Computed values

Q: What does PET-MAD-S 1.6+D3(BJ) (machine-learned potential) give for ordered HgSe0.5Te0.5 [R3m]?
A: The G_Hill is 11.64 GPa, the Hill Young's modulus E_H is 32.06 GPa, the C11 is 63.43 GPa, the C12 is 34.08 GPa, the C13 is 32.23 GPa and the C33 is 68.32 GPa.

Task: estimate the PET-MAD-S 1.6 (machine-learned potential) result for the tin bismuth selenide SnBi2Se4 [Cmme].
Answer: G_Hill 24.43 GPa, Hill Young's modulus E_H 62.72 GPa, highest zone-center phonon frequency of the computed cell 161.1 cm-1, energy relative to the I-4m2 ordering -4.947 meV atom⁻¹, Poisson's ratio from the Hill-averaged bulk and shear moduli 0.284 and v_L (polycrystal) 3.422 km s⁻¹

Task: estimate the PBE result for rock-salt InN [Fm-3m].
Answer: G_Hill 95.15 GPa, Hill Young's modulus E_H 238.0 GPa, C11 251.6 GPa, C12 113.0 GPa, C44 117.6 GPa and Poisson's ratio from the Hill-averaged bulk and shear moduli 0.251

Q: What does PBEsol+D3 give for the calcium cadmium iodide CaCdI4 [C2/m]?
A: The G_Hill is 11.42 GPa and the Hill Young's modulus E_H is 29.60 GPa.

Q: What does MACE-MPA-0 (machine-learned potential) give for Cd [Fm-3m] (at 8 GPa)?
A: The G_Hill is 13.86 GPa, the Hill Young's modulus E_H is 39.48 GPa, the C11 is 115.3 GPa, the C12 is 73.24 GPa and the C44 is 10.41 GPa.
Measurements on Cd (P63/mmc) at ambient pressure find a shear modulus of 24.132 GPa (cast). Measurements on Cd (hcp, P63/mmc) at ambient pressure find a Young's modulus of 63 GPa (293 K).

Q: What does PET-MAD-S 1.6 (machine-learned potential) give for ordered MgS0.2Te0.8 [R3m]?
A: The G_Hill is 13.80 GPa, the Hill Young's modulus E_H is 36.90 GPa, the Poisson's ratio from the Hill-averaged bulk and shear moduli is 0.337, the v_L (polycrystal) is 3.992 km s⁻¹, the transverse acoustic velocity v_T in polycrystalline form is 1.979 km s⁻¹ and the θ_D from elastic constants is 209.8 K.

Q: What does MACE-MPA-0 (machine-learned potential) give for ScInNb2O8 [P2]?
A: The G_Hill is 58.92 GPa, the Hill Young's modulus E_H is 157.0 GPa, the Poisson's ratio from the Hill-averaged bulk and shear moduli is 0.333, the v_L (polycrystal) is 6.654 km s⁻¹, the transverse acoustic velocity v_T in polycrystalline form is 3.332 km s⁻¹ and the θ_D from elastic constants is 481.4 K.

Task: estimate the PBE result for LiAgCl2 [P4/mmm].
Answer: G_Hill 11.25 GPa, Hill Young's modulus E_H 30.60 GPa, C11 51.85 GPa, C12 29.20 GPa and C13 28.62 GPa

Task: estimate the PET-OMat-S (machine-learned potential) result for the barium vanadium nickel oxide Ba2VNiO6 [P4/mmm].
Answer: G_Hill 71.30 GPa, Hill Young's modulus E_H 175.7 GPa, C11 223.0 GPa, C12 82.34 GPa, C13 69.34 GPa and C33 132.9 GPa

Q: What does PBEsol give for the barium lanthanum tantalum sulfide Ba2LaTaS6 [Fm-3m] (at 4 GPa)?
A: The G_Hill is 19.75 GPa, the Hill Young's modulus E_H is 55.01 GPa, the C11 is 182.8 GPa, the C12 is 36.53 GPa and the C44 is 4.66 GPa.

Task: estimate the MACE-MPA-0 (machine-learned potential) result for ScSn3Si4 [Pm-3m] (on the lattice of ScSn3As4).
Answer: G_Hill 14.68 GPa, Hill Young's modulus E_H 40.04 GPa, C11 98.68 GPa, C12 24.29 GPa and C44 6.95 GPa

Task: estimate the PBEsol result for the gallium arsenide GaAs [R-3m].
Answer: G_Hill 40.57 GPa, Hill Young's modulus E_H 100.5 GPa, C11 121.4 GPa, C12 37.54 GPa, C13 28.68 GPa and C33 145.9 GPa
When GaAs (F-43m) is measured, the Young's modulus is 118 GPa. When GaAs (phase not stated) is measured, the shear modulus is 46.6 GPa (isotropic average).

Q: What does MACE-MPA-0 (machine-learned potential) give for ordered Hf0.4Zr0.6C [R-3m]?
A: The G_Hill is 192.5 GPa, the Hill Young's modulus E_H is 468.9 GPa, the C11 is 531.2 GPa, the C12 is 147.9 GPa, the C13 is 150.9 GPa and the C33 is 529.3 GPa.

Task: estimate the PET-MAD-S 1.6 (machine-learned potential) result for B2 TaW.
Answer: G_Hill 57.65 GPa, Hill Young's modulus E_H 156.8 GPa, energy relative to the Cmmm phase -21.85 meV atom⁻¹, Poisson's ratio from the Hill-averaged bulk and shear moduli 0.360, v_L (polycrystal) 3.828 km s⁻¹ and transverse acoustic velocity v_T in polycrystalline form 1.791 km s⁻¹

Q: What does PET-OMat-S (machine-learned potential) give for NaLiGa2Se4 [C2221]?
A: The G_Hill is 10.53 GPa, the Hill Young's modulus E_H is 28.00 GPa, the Poisson's ratio from the Hill-averaged bulk and shear moduli is 0.330, the v_L (polycrystal) is 3.334 km s⁻¹, the transverse acoustic velocity v_T in polycrystalline form is 1.679 km s⁻¹ and the θ_D from elastic constants is 186.9 K.

Q: What does r²SCAN give for WS2 [Fd-3m] (on the lattice of SnS2)?
A: The G_Hill is 12.70 GPa, the Hill Young's modulus E_H is 21.36 GPa, the C11 is 31.27 GPa, the C12 is -7.54 GPa, the C44 is 9.51 GPa and the Poisson's ratio from the Hill-averaged bulk and shear moduli is -0.159.
Experiment gives WS2 (P63/mmc) a Young's modulus of 302.4 GPa (monolayer).

Task: estimate the PBE result for ordered CdSe0.5Te0.5 [P-4m2].
Answer: G_Hill 13.90 GPa, Hill Young's modulus E_H 37.32 GPa, C11 62.60 GPa, C12 22.53 GPa and C13 33.85 GPa

Q: What does MEAM (force field) give for MnFe2Co9 intermetallic [P4/mmm]?
A: The G_Hill is 79.64 GPa, the Hill Young's modulus E_H is 211.4 GPa, the C11 is 271.1 GPa, the C12 is 173.2 GPa, the C13 is 169.6 GPa and the C33 is 270.3 GPa.

Task: estimate the PBEsol result for A15 SiV3 (remark: doubtful).
Answer: G_Hill 33.47 GPa, Hill Young's modulus E_H 95.30 GPa, C11 228.7 GPa, C12 197.7 GPa, Poisson's ratio from the Hill-averaged bulk and shear moduli 0.424 and v_L (polycrystal) 6.501 km s⁻¹
Measurements on SiV3 (Pm-3n) find a Young's modulus of 213 GPa (ultrasonic), a C11 of 287.3 GPa (A15, single crystal, 298 K), a C12 of 151 GPa (single crystal, 77 K, ultrasonic), a Poisson's ratio of 0.298 and a longitudinal speed of sound of 7.116 km/s (ultrasonic).

Q: What does PET-OMAD-S (machine-learned potential) give for delta-NV?
A: The G_Hill is 153.4 GPa, the Hill Young's modulus E_H is 397.1 GPa, the C11 is 627.3 GPa, the C12 is 168.5 GPa, the C44 is 116.6 GPa and the Poisson's ratio from the Hill-averaged bulk and shear moduli is 0.294.
Experimentally, it has a shear modulus of 159 GPa (isotropic average) and a Young's modulus of 380 GPa (cubic, 298 K). Experimentally, NV (Fm-3m) has a C11 of 533 GPa (film, line-focus acoustic microscopy), a C12 of 135 GPa (film, line-focus acoustic microscopy), a C44 of 133 GPa (film, line-focus acoustic microscopy) and a Poisson's ratio of 0.256 (film, VRH average of measured elastic constants).

Q: What does Stillinger-Weber (force field) give for Cd4HgSe5 [P63mc]?
A: The G_Hill is 28.40 GPa, the Hill Young's modulus E_H is 72.32 GPa, the total energy with respect to the P3m1 configuration with 20% unlike-atom pairs is -0.002 meV atom⁻¹, the Poisson's ratio from the Hill-averaged bulk and shear moduli is 0.273, the v_L (polycrystal) is 3.817 km s⁻¹ and the transverse acoustic velocity v_T in polycrystalline form is 2.132 km s⁻¹.

Q: What does PBE give for ordered HgS0.5Se0.5 [P-4m2] (remark: doubtful)?
A: The G_Hill is 13.53 GPa, the Hill Young's modulus E_H is 36.99 GPa, the C11 is 70.41 GPa, the C12 is 27.53 GPa, the C13 is 41.31 GPa and the C33 is 56.65 GPa.

Task: estimate the MACE-MPA-0+D3(BJ) (machine-learned potential) result for the indium aluminum arsenide InAl2As3 [C222].
Answer: G_Hill 28.51 GPa, Hill Young's modulus E_H 76.01 GPa, Poisson's ratio from the Hill-averaged bulk and shear moduli 0.333, Vickers hardness (empirical model) 4.304 GPa, v_L (polycrystal) 5.062 km s⁻¹ and transverse acoustic velocity v_T in polycrystalline form 2.532 km s⁻¹

Q: What does GFN1-xTB (tight binding) give for the indium gallium aluminum phosphide In2GaAl3P6 [P3m1]?
A: The G_Hill is 31.83 GPa, the Hill Young's modulus E_H is 82.96 GPa, the C11 is 114.5 GPa, the C12 is 50.10 GPa, the C13 is 40.01 GPa and the C33 is 144.3 GPa.